PBE gives GaInHgTe₄ [I4̄, #82] ((001) in-plane biaxial strain of +1.5%) a softest optical mode frequency at q = 0 (negative if unstable) of 38.04 1/cm.

As measured, AgCd2GaS4 (Pmn21) has a = 8.139, b = 6.939, c = 6.601 Å (293 K, diffraction, on the paper's own axes) and a density of 4.726 g/cm³ (orthorhombic, X-ray density). r2SCAN predicts that AgCd2GaS4 [Pmn21] has a lattice parameter along the a axis of 8.176 angstrom, a b of 6.928 angstrom, a unit-cell edge length c of 6.634 angstrom, a ρ of 4.689 g cm⁻³ and an average nearest-neighbour interatomic distance of 2.380 angstrom.

PBE predicts that GeSiO₄ [Cmmm, #65] (cell parameters taken from SnSiO₄) has a softest optical mode frequency at q = 0 (negative if unstable) of 125.7 1/cm.

HSE06@PBE gives Mg5Cd3S8 [P222] (+1% uniaxial strain along [100]) a theoretical band gap E_g of 3.39 eV.

In the lab, HfSrO3 (Pnma) shows a band gap of 6.1 eV (film, spectroscopic ellipsometry). HSE06 gives HfSrO₃ [R3m, #160] a theoretical lowest direct bandgap of 5.725 eV.

In experiments on unstrained KO3Cl (P21/m), the band gap is 8.0 eV (reflection and photoemission yield spectra). PBE predicts that KO₃Cl [R3m, #160] (cell parameters taken from KO₃Br) has a theoretical band gap E_g of 5.27 eV.

SevenNet-l3i5+D3(BJ) (machine-learned potential) gives YAl3O6 [R3] a softest optical mode frequency at q = 0 (negative if unstable) of 171.6 1/cm.

PBE predicts that Ba2GdSbO6 [Fm-3m] has a magnetic moment per atom of 0.70 Bohr magnetons per atom.

PBEsol predicts that Pb2HfSnO6 [P4mm] (+0.5% biaxial strain in the (001) plane) has a lattice parameter along the a axis of 4.125 angstrom, a unit-cell edge length c of 8.206 angstrom, a ρ of 9.603 g cm⁻³, an average nearest-neighbour interatomic distance of 2.141 angstrom, a d_min(Sn–first shell) of 1.994 angstrom and a longest center-to-vertex distance in the Sn coordination polyhedron of 2.092 angstrom.

Measurements on unstrained BiOBr (P4/nmm) find a volume of 20.64 Å³/atom (diffraction). PBE+D3(BJ) predicts that tetragonal BiOBr [P4/nmm] (+2.4% biaxial strain in the (001) plane) has a volume of 21.1 Å^3/atom.

LDA predicts that Pb3BrI5 [P3m1] has a volume of 38.4 Å^3/atom.

PBE predicts that Ga₅Ca [F4̄3m, #216] (at a pressure of 2 GPa) has a volume of 19.9 Å^3/atom.